First-principles data

PET-OMat-S (machine-learned potential) run on MoRuSi (P-62m) (remark: without LO-TO splitting) finished: highest zone-center phonon frequency = 434 cm-1
r²SCAN run on Hf5SiN8 (R-3m, rhombohedral) finished: mean electron effective mass = 0.37 m_e
PBEsol run on Sc2CaHfO6 (R-3, rhombohedral), external pressure of 3 GPa finished: hole mass (harmonic mean over directions) = 3.243 m_e
PBE+D3(BJ) run on SnO, sheet finished: ionization energy = 5.41 eV
PBEsol run on ScLuS3 (R-3c) finished: hole mass (harmonic mean over directions) = 0.367 m_e
PBEsol run on ordered Zr0.5Hf0.5O2 (P4/mmm, tetragonal), external pressure of 10 GPa finished: volume = 10.4 Å³/atom
PBEsol run on SrPbTi2O6 (Pmm2, orthorhombic), +0.8% (100) biaxial strain finished: lattice constant a = 3.872 Å, lattice constant b = 7.859 Å, lattice constant c = 4.027 Å, density = 6.592 g/cm³, mean distance to the nearest neighbour = 2.025 Å, shortest distance from Pb to its first shell of neighbours = 2.503 Å
MACE-MPA-0 (machine-learned potential) run on Nb2CO2, two-dimensional (2D) nanosheet, -2% in-plane biaxial strain finished: energy relative to the unstrained cell = 13.75 meV/atom, mean in-plane stress, positive in tension = -6.656 N/m
LAK run on BaSrHfTiO6 (Pmmm, orthorhombic) (remark: doubtful: it includes the strain energy of another functional's geometry) finished: formation energy = -3.61 eV/atom
PBE run on high tridymite (SiO2), -2% (11-20) biaxial strain finished: volume = 17.2 Å³/atom; vs expt.: unstrained SiO2 (P63/mmc): volume 15.23 Å³/atom (diffraction)
PET-OMat-S (machine-learned potential) run on Ag12Sn3Sb (Pmm2, orthorhombic), uniaxial strain ∥ [100]: +1% finished: volume = 19.6 Å³/atom
PBE run on Cs2AgCrCl6 (P-3m1, trigonal), uniaxial strain ∥ [11-20]: +2% finished: mean transverse strain = -0.365 %
PBEsol run on CoNi (Fd-3m, cubic) finished: volume = 10.3 Å³/atom
rSCAN run on LiAu3 (I4/mmm, tetragonal) finished: density of states within about 0.2 eV of the Fermi level = 0.221 states/eV per atom, mean Fermi velocity = 11.45 10⁵ m/s
SevenNet-0 (machine-learned potential) run on Ta3Mo3N4 (P4mm), -0.5% uniaxial strain along [110] finished: volume = 11.7 Å³/atom
PBE run on PdCoPt3Ni3 (Pmm2, orthorhombic) finished: density of states within about 0.2 eV of the Fermi level = 1.379 states/eV per atom, spin polarisation near the Fermi level = -60.89 %, largest spin moment on one atom = 1.978 μB
SevenNet-0 (machine-learned potential) run on GaFe3O6 (R3, rhombohedral) finished: volume = 10.5 Å³/atom
PBE run on Cr2F5 (C2/c, monoclinic), AFM stacking of FM (001) layers finished: largest spin moment on one atom = 3.409 μB, energy relative to the ferromagnetic start = 11.61 meV per Cr atom; vs expt.: Cr2F5 (C2/c): ordered moment 3.59 μB (for Cr, 2 K, neutron powder diffraction)
r²SCAN run on ZrMoSi4 (P2, monoclinic), +1.6% (010) biaxial strain finished: longest distance from Zr to its first shell of neighbours = 3.330 Å, strain normal to the (010) plane = -0.571 %
PBE run on Ga2In3BN6 (Cm, monoclinic) finished: hole mass (harmonic mean over directions) = 0.180 m_e
PBEsol run on ordered Ga0.5Al0.5N (P3m1, trigonal), -0.5% (0001) biaxial strain finished: static dielectric constant = 9.3
PBEsol run on fcc Sr (remark: doubtful: differences from other cells or methods may come from unequal k-meshes, smearings or other settings) finished: shear modulus (Hill average) = 6.34 GPa, Young's modulus (Hill average) = 16.35 GPa, elastic constant C11 = 16.09 GPa, elastic constant C12 = 11.35 GPa, elastic constant C44 = 11.95 GPa; vs expt.: shear modulus 6.03 GPa (α (A1), 298 K), Young's modulus 15.7 GPa (α (A1), 298 K), C11 14.7 GPa (single crystal, 298 K), C12 12.04 GPa (from measured phonon spectra), C44 9.9 GPa (from measured phonon spectra)
PBEsol run on Sn4C9Si3 (P3m1) finished: density of states within about 0.4 eV of the Fermi level = 0.102 states/eV per atom
LDA run on ordered Cd0.2Hg0.8S (I-4m2, tetragonal), uniaxial strain ∥ [110]: +4.5% finished: calculated band gap = 0.00 eV
r2SCAN+rVV10 run on ordered WSe0.5Te1.5 (Pm, monoclinic), uniaxial strain ∥ [010]: +3% finished: calculated band gap = 0.00 eV
PET-OMat-S (machine-learned potential) run on HfVTiN3 (P3m1, trigonal) finished: shear modulus (Hill average) = 137.2 GPa, Young's modulus (Hill average) = 345.3 GPa, elastic constant C11 = 390.4 GPa, elastic constant C12 = 133.0 GPa, elastic constant C13 = 171.4 GPa, elastic constant C33 = 414.3 GPa
PBE run on CsCl-type CsI (Pm-3m), -2.4% biaxial strain in the (110) plane (remark: without LO-TO splitting) finished: highest zone-center phonon frequency = 60 cm-1; vs expt.: unstrained CsI (Pm-3m): highest zone-centre phonon 63.7 cm⁻¹ (give or take 1.7)
LDA run on NiO2 (R-3m, rhombohedral), input structure in space group R-3m finished: volume = 10.3 Å³/atom
PET-MAD-S 1.6 (machine-learned potential) run on NaLiNb2O4 (P-3m1, trigonal) finished: shear modulus (Hill average) = 93.95 GPa, Young's modulus (Hill average) = 229.0 GPa, elastic constant C11 = 341.6 GPa, elastic constant C12 = 95.64 GPa, elastic constant C13 = 39.52 GPa, elastic constant C33 = 228.3 GPa
PBE run on ordered Sc0.8In0.2N (R-3m, rhombohedral), +2.4% (0001) biaxial strain finished: calculated smallest direct gap = 1.557 eV
rSCAN run on GeZnO2 (P21/m, monoclinic) finished: hole mass (harmonic mean over directions) = 1.260 m_e
MS2 run on rutile SnO2 (P42/mnm), +3% uniaxial strain along [001] (remark: without LO-TO splitting) finished: highest zone-center phonon frequency = 754 cm-1; vs expt.: unstrained SnO2 (rutile, P42/mnm): highest zone-centre phonon 782 cm⁻¹ (single crystal, B2g, Raman active)